Simulation summary

Within AM05, MoW₂HfN₄ (P3̄m1, #164) (+3% biaxial strain in the (10-10) plane) is found to have a calculated bandgap of 0.00 eV.
Sc2O2Se (I4/mmm) (at 5 GPa) was studied in mBJ, where its CBM effective mass equals 8.36 m_e.
ZnAg₂ (I4/mmm, #139) was studied in LDA, where its density of electronic states g(E) within roughly 0.2 eV on either side of the Fermi level equals 0.280 states/eV per atom and its ⟨vF⟩ equals 11.53 10⁵ m/s.
rock-salt RbF (Fm3̄m, #225) was studied in HSE06@PBE, where its calculated smallest valence-to-conduction band gap at the same k-point equals 7.611 eV. In experiments on it, the band gap is 10.4 eV.
Within MS2, Ga₅In₂As₇ (Cm, #8) (Cm order with 38% unlike pairs) (remark: doubtful: it includes the strain energy of another functional's geometry) is found to have a formation energy per atom of -0.29 eV atom⁻¹.
Within SevenNet-0 (machine-learned potential), TiHfPb₂O₆ (P4/mmm, #123) is found to have a formation energy per atom of -2.44 eV atom⁻¹.
Within optB88-vdW, SnGe₂Sb₂Se₆ (R3m, #160) is found to have an average volume per atom of 27.6 Å3/atom.
Mo₅W₃ (Cmm2, #35) was studied in LDA (remark: doubtful: it includes the strain energy of another functional's geometry), where its formation energy per atom equals 0.03 eV atom⁻¹.
Within vdW-DF-C09, 3C-Ag is found to have an elastic constant C44 of 58.05 GPa. Experimentally, it has a C44 of 45.5 GPa (fcc, single crystal).
Mn₂Cs₃F₇ (I4/mmm, #139) was studied in PBE+U, where its average volume per atom equals 19.1 Å3/atom.
Within vdW-DF-C09, LiH₂N (P4̄2₁m, #113) is found to have an average volume per atom of 7.1 Å3/atom. Experiment gives LiH2N (I-4) a volume of 8.15 Å³/atom (diffraction).
Within rSCAN, Ag₃LaSi₂ (P6/mmm, #191) (remark: doubtful: it includes the strain energy of another functional's geometry) is found to have a formation energy per atom of -0.09 eV atom⁻¹.
Ru₂SrBaO₆ (Amm2, #38) (-1.2% biaxial strain in the (001) plane) was studied in PBEsol, where its longest Sr bond length in the first coordination shell equals 2.573 angstrom and its strain perpendicular to the (001) plane equals 1.224 %.
YLa₃O₆ (P3m1, #156) (-3% uniaxial strain along [1-100], other dimensions held) was studied in PBE, where its average nearest-neighbour interatomic distance equals 2.353 angstrom, its shortest La nearest-neighbour distance equals 2.303 angstrom and its longest La bond length in the first coordination shell equals 2.673 angstrom.
Within r2SCAN+rVV10, Y3InO (Pm-3m) is found to have an average volume per atom of 21.5 Å3/atom.
Within r2SCAN, SnSiGe₂ (P4̄m2, #115) (+1.2% uniaxial strain along [001]) is found to have a calculated bandgap of 0.25 eV.
Within HSE06@PBE, TaAlCa₂O₆ (I4/m, #87) (-3% uniaxial strain along [100]) is found to have a calculated smallest valence-to-conduction band gap at the same k-point of 5.909 eV.
Within PBEsol, Fe₂Mn (Cmme, #67) (+2.4% biaxial strain in the (100) plane, other dimensions held) is found to have a magnetic moment per atom of 1.77 Bohr magnetons per atom.
Within CHGNet 0.3.0 (machine-learned potential), CuCo (P6̄m2, #187) (+1.6% biaxial strain in the (10-10) plane) is found to have an average volume per atom of 11.6 Å3/atom.
An isolated sheet of SnGeS₂Se₂ was studied in r2SCAN (remark: doubtful), where its conduction band minimum below the vacuum level equals 5.75 eV.
W₃NbSe₈ (Pmm2, #25) was studied in GFN1-xTB (tight binding), where its average volume per atom equals 18.5 Å3/atom.
CoPtNi2 (R3m) was studied in PET-OMat-S (machine-learned potential), where its VRH shear modulus G equals 97.26 GPa, its E_VRH equals 252.1 GPa, its elastic constant C11 equals 372.2 GPa, its elastic constant C12 equals 147.4 GPa, its elastic constant C13 equals 114.6 GPa and its elastic constant C33 equals 359.4 GPa.
Within MACE-MPA-0 (machine-learned potential), In3PAs2 (Pmm2) (+1% biaxial strain in the (001) plane) (remark: without LO-TO splitting) is found to have a maximum zone-center phonon frequency (no LO-TO splitting) of 309 cm^-1.
Within LAK, Ga₂MnLa (P4/mmm, #123) is found to have a magnetic moment per atom of 0.90 Bohr magnetons per atom.
NiPdGe₂ (Pmc2₁, #26) (-4.5% biaxial strain in the (001) plane) was studied in PET-MAD-S 1.6 (machine-learned potential), where its strain energy equals 28.98 meV/atom and its average in-plane stress (tensile positive) equals -7.302 GPa.
SnHfSiGeO₈ (I4̄m2, #119) was studied in PBE, where its hole effective mass mh* harmonically averaged over directions equals 2.402 m_e.
Within PBEsol, Ga₂In₂SiO₈ (C2/m, #12) is found to have a calculated bandgap of 1.52 eV.
Within r2SCAN, Ni₃Pt₄Fe (P4mm, #99) is found to have a calculated bandgap of 0.00 eV.
Within PET-OMat-S (machine-learned potential), CdPbSSe (R3m, #160) (at 1 GPa) is found to have a wavenumber of the lowest-lying optical phonon at the Brillouin zone centre (negative if imaginary) of 60.47 cm^-1.
ScGaTe3 (P3m1) was studied in r2SCAN+SOC, where its density of electronic states g(E) within roughly 0.2 eV on either side of the Fermi level equals 0.152 states/eV per atom.
NaH4N3C3O4 (P-1) was studied in PBE+D3(BJ), where its calculated bandgap equals 4.58 eV. Measurements on it find an optical gap of 5.06 eV (powder, UV/Vis absorption edge).
Ga₂NP (P3m1, #156) (+3% biaxial strain in the (0001) plane) was studied in PET-OMAD-S (machine-learned potential), where its strain energy equals 16.61 meV/atom and its average in-plane stress (tensile positive) equals 5.570 GPa.